orthorhombic potassium triniobate (KNb3O8) [Cmcm] was studied in DFT-r2SCAN, where its atomic volume equals 15.1 Å^3/atom. In the lab, it shows a volume of 14.91 Å³/atom (diffraction).
orthorhombic Ca2LaNi [Amm2] was studied in DFT-r2SCAN, where its atomic volume equals 32.8 Å^3/atom.
Within DFT-r2SCAN, Ca2Pt2Al [C2/c] is found to have an atomic volume of 21.3 Å^3/atom.
Within DFT-r2SCAN, hexagonal K3NdSi2O7 [P63/mcm] is found to have an atomic volume of 16.5 Å^3/atom.
Within DFT-r2SCAN, monoclinic Sc3CoAl [C2/m] is found to have an atomic volume of 19.1 Å^3/atom.
tetragonal ScSbO4 [I41md] was studied in DFT-r2SCAN, where its atomic volume equals 11.8 Å^3/atom.
Rb2SBr6 [Fm-3m] was studied in r2SCAN+rVV10, where its atomic volume equals 30.6 Å^3/atom.
monoclinic HfZr2Ni2Rh2As4 [Pm] was studied in DFT-r2SCAN, where its atomic volume equals 16.7 Å^3/atom.
Within r2SCAN+rVV10, KBaNbS4 [Pnma] is found to have an atomic volume of 28.5 Å^3/atom.
Within r2SCAN+rVV10, Rb2Pb2Te3 [C2/c] is found to have an atomic volume of 40.4 Å^3/atom.
Within DFT-r2SCAN, CsRbMgPb [P21/m] is found to have an atomic volume of 46.6 Å^3/atom.
Sc2MnFe3 [P63/mmc] was studied in DFT-r2SCAN, where its atomic volume equals 14.9 Å^3/atom.
Within DFT-r2SCAN, rhombohedral ScAg2Zn9 [R-3m] is found to have an atomic volume of 15.3 Å^3/atom.
Y3Pt4Al2 [C2/m] was studied in DFT-r2SCAN, where its atomic volume equals 20.4 Å^3/atom.
orthorhombic TaWMo4 [Cmmm] was studied in DFT-r2SCAN, where its atomic volume equals 16.0 Å^3/atom.
Within DFT-r2SCAN, tetragonal Y2NbPd9 [P4/mmm] is found to have an atomic volume of 16.5 Å^3/atom.